Computed values

We ran HSEsol on the calcium titanium lead oxide Ca2TiPbO6 (space group No. 123) and found that its calculated band gap is 1.26 eV.

In experiments on WMoSe4 (alloy, P63/mmc), the smallest direct gap is 1.6 eV (80 K, reflectance). We ran GFN1-xTB (tight binding) on the tungsten molybdenum selenide WMoSe4 (space group No. 187) and found that its calculated smallest direct gap is 1.282 eV.

Experiment gives MoSSe (P3m1) a band gap of 1.96 eV (film, 1 layer, 13 K, scanning tunnelling spectroscopy). When MoSSe (space group No. 187) is calculated with GW (G0W0@LDA) (remark: doubtful), the calculated band gap is 0.34 eV.

We ran HSE06 on γ-GeTe (space group No. 62) and found that its calculated smallest direct gap is 0.667 eV.

When the tin silicide Sn2Si (space group No. 74) (+1% axial strain in the [010] direction) is calculated with vdW-DF, the density of states within about 0.2 eV of the Fermi level is 0.113 states/eV per atom, the energy relative to the unstrained cell is 0.586 meV/atom and the uniaxial stress, positive in tension is 0.570 GPa.

We ran PBEsol on the magnesium tin arsenide MgSnAs2 (space group No. 160) (-1.5% axial strain in the [11-20] direction) and found that its volume is 27.4 Å³/atom.

We ran r2SCAN+D3(BJ)-ATM on AlGaP2 (space group P3m1) (remark: without LO-TO splitting) and found that its highest zone-center phonon is 446 cm-1.

We ran PW91 on intermetallic Hf2V (space group No. 164) (+2% biaxial strain in (0001), no Poisson relaxation) and found that its density of states within about 0.2 eV of the Fermi level is 1.048 states/eV per atom.